{"formula": "In2GaAlO6", "sg": "P-6m2, No. 187", "xc": "HSE06@PBE", "calculated largest eigenvalue gap in the neighborhood of the Fermi level [eV]": 3.792, "calculated energy gap between occupied and unoccupied states [eV]": 3.792}
{"formula": "MgZnW2O8", "sg": "P2, No. 3", "case": "neutral tungsten monovacancy (site 2 of 2), 24-atom supercell", "xc": "GGA-PBE", "calculated largest eigenvalue gap in the neighborhood of the Fermi level [eV]": 2.479, "calculated energy gap between occupied and unoccupied states [eV]": 0.413}
{"formula": "WMoS4", "sg": "P-6m2", "case": "neutral S vacancy (next to 3 Mo), under -3% of biaxial strain in the (0001) plane, 24-atom cell", "lab value": "undoped WMoS4 (alloy, P63/mmc): band gap 1.4 eV (photoluminescence at ambient conditions)", "xc": "PBE0", "calculated largest eigenvalue gap in the neighborhood of the Fermi level [eV]": 1.580, "calculated energy gap between occupied and unoccupied states [eV]": 1.580}
{"formula": "InGaAlN3", "sg": "P3m1", "case": "neutral N vacancy (next to 1 Al and 3 In), 36-atom cell", "xc": "GGA-PBE", "calculated largest eigenvalue gap in the neighborhood of the Fermi level [eV]": 1.119, "calculated energy gap between occupied and unoccupied states [eV]": 0.000}
{"formula": "Mg2Cd3Te5", "sg": "P1, No. 1", "case": "substitutional selenium on the tellurium site (site 5 of 5), substitution level 1/15", "lab value": "Cd0.6Mg0.4Te (alloy, F-43m): band gap 2.35 eV (film, 5 K)", "xc": "HSE06@PBE", "calculated largest eigenvalue gap in the neighborhood of the Fermi level [eV]": 1.650, "calculated energy gap between occupied and unoccupied states [eV]": 1.650}
{"formula": "InGaSe2", "case": "neutral indium-on-gallium antisite defect in a sheet, 32-atom supercell", "xc": "PBE0@PBE", "calculated largest eigenvalue gap in the neighborhood of the Fermi level [eV]": 2.982, "calculated energy gap between occupied and unoccupied states [eV]": 2.982}
{"formula": "InGa2AlO6", "sg": "Cm, No. 8", "xc": "HSE06@PBE", "calculated largest eigenvalue gap in the neighborhood of the Fermi level [eV]": 3.706, "calculated energy gap between occupied and unoccupied states [eV]": 3.706}
{"formula": "GeSi2", "sg": "Imm2, No. 44", "xc": "HSE06@PBE", "remark": "doubtful: the k-points may have missed a band edge, or a crossing of bands", "calculated largest eigenvalue gap in the neighborhood of the Fermi level [eV]": 1.155, "calculated energy gap between occupied and unoccupied states [eV]": 1.155}